First-principles data

[DD-RSH-CAM] palladium sulfate (PdSO4) in C2/c: calculated largest spacing between adjacent energy levels near the Fermi level = 5.684 eV, calculated gap between the highest occupied and lowest unoccupied levels = 5.684 eV
[hybrid DFT (HSE06)] KCuC2 in P42/mmc, neutral C vacancy, simulation box of 32 atoms: calculated largest spacing between adjacent energy levels near the Fermi level = 2.502 eV, calculated gap between the highest occupied and lowest unoccupied levels = 2.502 eV, total spin magnetic moment of the cell = 2 μB, highest spin magnetic moment among all atomic sites = 0.726 μB
[HSE06+D3(BJ)] Y2O2BrI in P4mm: calculated largest spacing between adjacent energy levels near the Fermi level = 4.541 eV, calculated gap between the highest occupied and lowest unoccupied levels = 4.541 eV
[hybrid DFT (HSE06)] In2Al4AsSb5 in P1, neutral Sb-on-In antisite (next to 1 As and 3 Sb), 24-atom cell: calculated largest spacing between adjacent energy levels near the Fermi level = 0.286 eV, calculated gap between the highest occupied and lowest unoccupied levels = 0.286 eV
[hybrid DFT (HSE06)] sodium diselenide (NaSe) in P63/mmc, As substitutional on Se, on 1 of 16 sublattice sites: calculated largest spacing between adjacent energy levels near the Fermi level = 0.445 eV, calculated gap between the highest occupied and lowest unoccupied levels = 0.000 eV, total spin magnetic moment of the cell = 1 μB, highest spin magnetic moment among all atomic sites = 0.312 μB
[hybrid DFT (HSE06)] kesterite-type CZTSe, Te substitutional on Sn, on 1 of 4 sublattice sites: calculated largest spacing between adjacent energy levels near the Fermi level = 0.687 eV, calculated gap between the highest occupied and lowest unoccupied levels = 0.687 eV [lab value: undoped Cu2ZnSnSe4 (kesterite, I-4): band gap 1.0 eV (approximate value)]
[hybrid DFT (HSE06)] Mg3In2SnO8 in Cm, neutral interstitial Li atom, simulation box of 28 atoms: calculated largest spacing between adjacent energy levels near the Fermi level = 2.688 eV, calculated gap between the highest occupied and lowest unoccupied levels = 0.000 eV
[hybrid DFT (HSE06)] RhSbSe in P213, Pb substitutional on Sb, on 1 of 16 sublattice sites: calculated largest spacing between adjacent energy levels near the Fermi level = 0.992 eV, calculated gap between the highest occupied and lowest unoccupied levels = 0.000 eV
[RS-DDH] Al6P4AsSb in Pm: calculated largest spacing between adjacent energy levels near the Fermi level = 1.276 eV, calculated gap between the highest occupied and lowest unoccupied levels = 1.276 eV
[r2SCANh] In2Ga2S3Se in R3m, neutral Se vacancy, simulation box of 32 atoms: calculated largest spacing between adjacent energy levels near the Fermi level = 1.093 eV, calculated gap between the highest occupied and lowest unoccupied levels = 1.093 eV
[hybrid DFT (HSE06)] CsCaSbBr6 in P312, As substitutional on Sb, dopant: As, 16.7%: calculated largest spacing between adjacent energy levels near the Fermi level = 3.819 eV, calculated gap between the highest occupied and lowest unoccupied levels = 3.819 eV
[mTASK] Cs2LiBi in Cmcm, neutral Li interstitial, 32-atom cell: calculated largest spacing between adjacent energy levels near the Fermi level = 2.204 eV, calculated gap between the highest occupied and lowest unoccupied levels = 0.000 eV
[TASK] ScAlN2 in P2/m, Cd substitutional on Al (site 2 of 2), on 1 of 6 sublattice sites: calculated largest spacing between adjacent energy levels near the Fermi level = 1.584 eV, calculated gap between the highest occupied and lowest unoccupied levels = 0.000 eV
[WC] strontium tetraborate (SrB4O7) in Pmn21, Ge substitutional on B (site 2 of 2), on 1 of 16 sublattice sites: calculated largest spacing between adjacent energy levels near the Fermi level = 3.139 eV, calculated gap between the highest occupied and lowest unoccupied levels = 0.753 eV [lab value: undoped SrB4O7 (orthorhombic Pmn21): optical gap 10.33 eV (optical absorption edge)]
[HISS] KAgCl3 in C2/c, Rb substitutional on K, on 1 of 6 sublattice sites (remark: doubtful: the cells may differ in a second way, such as a distortion that only some of them made, so their differences needn't come from the stated change): calculated largest spacing between adjacent energy levels near the Fermi level = 3.649 eV, calculated gap between the highest occupied and lowest unoccupied levels = 0.880 eV
[mBEEF] Sn2Bi10Se9O12 in P1, close pair: calculated largest spacing between adjacent energy levels near the Fermi level = 1.468 eV, calculated gap between the highest occupied and lowest unoccupied levels = 1.468 eV
[B1WC] B5P2AsSb2 in R3m, Bi substitutional on Sb (site 2 of 2), on 1 of 6 sublattice sites: calculated largest spacing between adjacent energy levels near the Fermi level = 1.115 eV, calculated gap between the highest occupied and lowest unoccupied levels = 1.115 eV
[RS-DDH] AgAlTe2 in I-42d: calculated largest spacing between adjacent energy levels near the Fermi level = 2.103 eV, calculated gap between the highest occupied and lowest unoccupied levels = 2.103 eV [lab value: band gap 2.27 eV (chalcopyrite, direct)]
[PBE0-1/3] HgZn2Se3 in P3m1, Fe substitutional on Zn (site 4 of 4), on 1 of 12 sublattice sites (remark: doubtful): calculated largest spacing between adjacent energy levels near the Fermi level = 1.712 eV, calculated gap between the highest occupied and lowest unoccupied levels = 1.712 eV
[hybrid DFT (HSE06)] Rb2MgZn2Se4 in C2/m: calculated largest spacing between adjacent energy levels near the Fermi level = 2.912 eV, calculated gap between the highest occupied and lowest unoccupied levels = 2.912 eV
[HISS] Ga3AlP2As2 in Cmm2, neutral P antisite on the Ga site (site 2 of 2), simulation box of 32 atoms: calculated largest spacing between adjacent energy levels near the Fermi level = 0.819 eV, calculated gap between the highest occupied and lowest unoccupied levels = 0.551 eV
[RS-DDH] Al3B2P5 in R3m, neutral B self-interstitial, simulation box of 30 atoms (remark: doubtful): calculated largest spacing between adjacent energy levels near the Fermi level = 0.615 eV, total spin magnetic moment of the cell = 0.500 μB, highest spin magnetic moment among all atomic sites = 0.043 μB
[hybrid DFT (HSE06)] bismuth indate (BiInO3) in R3c, Ge substitutional on Bi, on 1 of 8 sublattice sites (remark: doubtful): calculated largest spacing between adjacent energy levels near the Fermi level = 2.022 eV
[HISS] α-lead dioxide, C substitutional on O, on 1 of 16 sublattice sites: calculated largest spacing between adjacent energy levels near the Fermi level = 1.330 eV, calculated gap between the highest occupied and lowest unoccupied levels = 1.330 eV [lab value: undoped PbO2 (β, P42/mnm): optical gap 1.7 eV]
[hybrid DFT (HSE06)] MgCd2Hg4Te7 in P1: calculated largest spacing between adjacent energy levels near the Fermi level = 0.733 eV, calculated gap between the highest occupied and lowest unoccupied levels = 0.733 eV
[DD-RSH-CAM] CaP2N4 in Cc, neutral P antisite on the N site (site 3 of 4), simulation box of 28 atoms: calculated largest spacing between adjacent energy levels near the Fermi level = 5.177 eV, calculated gap between the highest occupied and lowest unoccupied levels = 5.177 eV
[PBEsol+U] cobalt metaborate (CoB2O4) in C2/c, Sb substitutional on Co, dopant: Sb, 25% (remark: not the ground state; doubtful): calculated largest spacing between adjacent energy levels near the Fermi level = 1.009 eV
[PBEsol0] Mg2Cd2S3Se in Cmmm: calculated largest spacing between adjacent energy levels near the Fermi level = 1.485 eV, calculated gap between the highest occupied and lowest unoccupied levels = 1.485 eV
[GW (G0W0@r2SCAN)] Li2BaSiSSe3 in Cm, As substituting for S, 1 in 8: calculated largest spacing between adjacent energy levels near the Fermi level = 1.585 eV, calculated gap between the highest occupied and lowest unoccupied levels = 1.395 eV
[hybrid DFT (HSE06)] Hg3PI3 in Pm, Tl substitutional on Hg (2-fold site), on 1 of 12 sublattice sites (remark: doubtful): calculated largest spacing between adjacent energy levels near the Fermi level = 0.693 eV
[DFT (PBEsol)] LiCd2GaSe4 in I-4, Na substituting for Li, 1 in 4: calculated largest spacing between adjacent energy levels near the Fermi level = 1.146 eV, calculated gap between the highest occupied and lowest unoccupied levels = 1.146 eV
[hybrid DFT (HSE06)] Li2TlGaSe4 in I-4: calculated largest spacing between adjacent energy levels near the Fermi level = 2.205 eV, calculated gap between the highest occupied and lowest unoccupied levels = 2.205 eV